Computed values

compound, symmetry, lab value, method, bulk modulus [GPa]
Ag₂GeO₃, P4₂/n, -, r²SCAN+rVV10, 77
Ba₂InTaS₆, P2₁/c, -, r²SCAN, 71
CdSb₂, Pna2₁, -, r²SCAN+rVV10, 40
ordered Cs₂Te₁.₅S₁.₅, P1, -, r²SCAN+rVV10, 16
Ca₂LuSnN, P4/mmm, -, r²SCAN+rVV10, 77
TiTaW₂, Fm-3m, -, r²SCAN, 228
Li₂Zr₄N₅, P-3m1, -, r²SCAN, 194
YBi₆S₄, R-3m, -, r²SCAN, 26
palmierite-type Ba₃V₂O₈, -, -, r²SCAN+U, 79
W₂MoReC₄, Amm2, -, r²SCAN, 405
Ge₄SiS₆, Cc, -, r²SCAN+rVV10, 19
rutile CrO2, P42/mnm, "bulk modulus = 235 GPa (powder, high-pressure X-ray diffraction)", r²SCAN, 255